First-principles data

ScInN2(001) slab (I41/amd), d_slab = 6.8 Å
functional: WC
calculated minimum direct band gap: 0.730 eV

ZnCdO2(110) slab (P4/mmm), d_slab = 4.6 Å
functional: PBE
average nearest-neighbor distance ⟨dNN⟩: 2.170 Å
vertical distance between the film's topmost and bottommost nuclei: 2.482 Å
minimum interatomic distance: 2.039 Å

beta-silicon nitride
functional: PBE
a: 7.661 Å
lattice parameter c: 2.925 Å
experimental value: a = 7.609, c = 2.908 Å (diffraction)

Hf2CO (R-3m), S on the C site, dopant: S, 25%
functional: r2SCAN
near-Fermi-level density of states (DOS, window half-width ≈ 0.4 eV): 0.297 states/eV per atom

GaP (gallium(III) phosphide), (110) surface slab, ≈12 Å thick, P → As substitution at the outermost P sites
functional: PBEsol
ionization potential (IP): 5.1 eV

rock salt niobium monocarbide(001) slab, d_slab = 9.0 Å
functional: PW91
near-Fermi-level density of states (DOS, window half-width ≈ 0.2 eV): 0.405 states/eV per atom

CdZn3O4 (P3m1), neutral Zn-site vacancy (site 1 of 3), pure-element reservoirs, 32-atom supercell
functional: PBEsol
remark: doubtful: it includes the strain energy of another functional's geometry
E_f: 5.8 eV

PbSnSe2Te (R3m), sheet, 3 layers
functional: rVV10
cleavage energy: 0.5 J m-2